{"formula": "MnP-type NiSi", "sg": "Pnma", "case": "+1% uniaxial strain along [010]", "xc": "DFT-PBE", "lattice parameter a [Å]": 5.176, "unit-cell parameter b [Å]": 3.374, "lattice parameter c [Å]": 5.606, "crystallographic density Dx [g/cm3]": 5.886, "mean nearest-neighbour (NN) spacing [Å]": 2.288, "shortest Ni–neighbor distance in the first coordination shell [Å]": 2.288, "experiment": "NiSi (Pnma): a = 5.175, b = 3.332, c = 5.609 Å (diffraction, on the paper's own axes); unstrained NiSi (Pnma): density = 5.92 g/cm³"}
{"formula": "MnFe₃Ni₁₂ intermetallic", "sg": "P4/mmm, #123", "case": "(001) biaxial strain, ε = +1.6%", "xc": "DFT-PBEsol", "lattice parameter a [Å]": 3.551, "lattice parameter c [Å]": 13.72, "crystallographic density Dx [g/cm3]": 8.893, "mean nearest-neighbour (NN) spacing [Å]": 2.459, "shortest Ni–neighbor distance in the first coordination shell [Å]": 2.446, "first-shell Ni bond distance (max.) [Å]": 2.511}
{"formula": "TaWS4", "sg": "P-6m2", "case": "+1% biaxial strain in the (0001) plane", "xc": "PBE+D3(BJ)", "lattice parameter a [Å]": 3.261, "lattice parameter c [Å]": 12.01, "crystallographic density Dx [g/cm3]": 7.406, "mean nearest-neighbour (NN) spacing [Å]": 2.443, "shortest Ta–neighbor distance in the first coordination shell [Å]": 2.458, "first-shell Ta bond distance (max.) [Å]": 2.458}
{"formula": "monoclinic AgSbS₂", "sg": "C2/c, #15", "xc": "DFT-PBE", "lattice parameter a [Å]": 12.92, "unit-cell parameter b [Å]": 4.662, "lattice parameter c [Å]": 13.26, "crystallographic density Dx [g/cm3]": 4.942, "mean nearest-neighbour (NN) spacing [Å]": 2.474, "conventional unit cell angle β [degrees]": 98.68, "experiment": "a = 12.859, c = 13.227 Å (295 K, powder XRD, on the paper's own axes), density = 5.29 g/cm³ (miargyrite, calculated from X-ray cell)"}